Simulation summary

| Formula | Space group | Case | measured | Method | Remark | Result |
|---|---|---|---|---|---|---|
| In2PSb | P4/mmm | - | - | PET-MAD-S 1.6 (machine-learned potential) | - | formation energy 0.02 eV per atom |
| AlGa<sub>2</sub>ScN<sub>4</sub> | No. 156 | under biaxial strain of +3.6% in the (0001) plane, other dimensions fixed | - | LDA | - | theoretical smallest direct gap 1.964 eV |
| BiI3 | - | sheet | - | PBE | - | theoretical smallest direct gap 2.688 eV |
| BaCaCr2O6 | P4/mmm | - | - | PBEsol | not the ground state | density of states within about 0.2 eV of the Fermi level 0.713 states/eV per atom; spin polarisation near the Fermi level 83.78 %; largest spin moment on one atom 1.755 μB |
| CrMnB8 | C2/m | - | - | PBEsol | - | lattice constant a 7.146 Å; lattice constant b 2.878 Å; lattice constant c 7.136 Å; density 4.425 g/cm³; mean distance to the nearest neighbour 1.786 Å; β of the conventional cell 98.53 ° |
| Li3Fe3PdO8 | R-3m | +1.6% biaxial strain in the (0001) plane | - | r2SCAN | - | lattice constant a 6.022 Å; lattice constant c 14.34 Å; density 4.677 g/cm³; mean distance to the nearest neighbour 2.055 Å; shortest distance from Li to its first shell of neighbours 2.168 Å; longest distance from Li to its first shell of neighbours 2.171 Å |
| Ge<sub>3</sub>Si<sub>3</sub>P<sub>4</sub>As<sub>2</sub> | - | two-dimensional crystal, +4% in-plane biaxial strain | - | PBEsol | doubtful | ionization potential 5.56 eV |
| Ga<sub>2</sub>InN<sub>3</sub> | No. 8 | - | - | PBEsol | doubtful | hole mass (harmonic mean over directions) 0.231 m_e |
| AlCd<sub>2</sub>AgTe<sub>4</sub> | No. 38 | - | - | PBEsol | - | formation energy -0.31 eV per atom |
| Sr2TiPbO6 | P4/mmm | - | - | SevenNet-0 (machine-learned potential) | - | bulk modulus 130 GPa |
| stannous chloride (SnCl<sub>2</sub>) | - | two-dimensional crystal | - | r2SCAN | - | mean in-plane Young's modulus of the sheet 16.25 N/m |
| wurtzite BeTe | P63mc | - | BeTe (zinc blende, F-43m): electronic permittivity = 7 (298 K, infrared reflection) | PBEsol | - | lowest optical phonon at the zone centre (negative if imaginary) 65.55 cm⁻¹; mean electronic relative permittivity 7.493 |
| Cd2SSe | P3m1 | -0.5% biaxial strain in the (0001) plane | - | PBEsol | - | strain normal to the (0001) plane 0.459 % |
| L12 Pd<sub>3</sub>Ti | No. 221 | - | volume = 13.94 Å³/atom (diffraction) | PBEsol | - | volume 14.5 Å³ per atom |
| alpha-Sn | Fd-3m | - | - | SCAN | doubtful | density of states within about 0.2 eV of the Fermi level 0.070 states/eV per atom |
| cubic CaZrO3 | Pm-3m | - | - | MS2 | - | mean electron effective mass 0.52 electron masses |
| BiTeI | - | sheet | - | LDA | - | lowest optical phonon at the zone centre (negative if imaginary) 72.49 cm⁻¹ |
| Ru<sub>2</sub>HfN<sub>3</sub> | No. 164 | - | - | PET-MAD-S 1.6 (machine-learned potential) | - | lowest optical phonon at the zone centre (negative if imaginary) -167.0 cm⁻¹ |
| tetragonal strontium molybdate | - | - | - | vdW-DF2 | - | theoretical band gap 3.56 eV |
| fluorite-type strontium chloride | No. 225 | - | volume = 28.30 Å³/atom (diffraction) | r2SCAN | doubtful: two programs disagree under PBEsol | volume 28.5 Å³ per atom |
| ScYB<sub>2</sub>N<sub>4</sub> | No. 123 | - | - | PET-OMAD-S (machine-learned potential) | - | lowest optical phonon at the zone centre (negative if imaginary) -640.0 cm⁻¹ |
| Ni<sub>3</sub>PdFe<sub>2</sub>Mn<sub>2</sub> | No. 47 | +1.5% strain applied along the [010] axis | - | PBEsol | - | net magnetic moment 1.84 μB per atom |
| WSeTe | - | two-dimensional crystal | - | HSE06 | doubtful | ionization potential 4.93 eV |
| Al<sub>4</sub>RhNi<sub>2</sub>Co | No. 74 | - | - | LDA | doubtful: it includes the strain energy of another functional's geometry | energy relative to the Pmmm order 14.52 meV/atom |
| WMoSi4 | C2/m | - | - | PBE | - | density of states within about 0.2 eV of the Fermi level 0.088 states/eV per atom |
| Si<sub>7</sub>C<sub>6</sub>Ge | No. 8 | - | - | r2SCAN+D3(BJ) | doubtful: it includes the strain energy of another functional's geometry | formation energy 0.46 eV per atom |
| SnGe<sub>4</sub>STe<sub>4</sub> | No. 160 | +1.5% strain applied along the [11-20] axis | - | rev-vdW-DF2 | - | mean transverse strain -0.472 % |
| Al<sub>2</sub>LuLaO<sub>6</sub> | No. 146 | biaxially strained by +0.5% in the (0001) plane | - | CHGNet 0.3.0 (machine-learned potential) | - | volume 10.8 Å³ per atom |
| Li2TaNbO6 | Fm-3m | at 5 GPa | - | HSE06@PBE | - | theoretical band gap 3.89 eV |
| Zn<sub>3</sub>GeO<sub>4</sub> | No. 160 | - | - | LDA | - | formation energy -1.44 eV per atom |
| γ-InSe | R3m | - | smallest direct gap = 1.35 eV (rhombohedral) | HSE06+D4 | - | theoretical smallest direct gap 1.014 eV |
| rock-salt lithium bromide | No. 225 | shear strain of +1.8% between the [001] and [110] directions | unstrained LiBr (Fm-3m): static permittivity = 13.2 (single crystal, 293 K, at 1 kHz) | PBEsol | - | static dielectric constant 12.4 |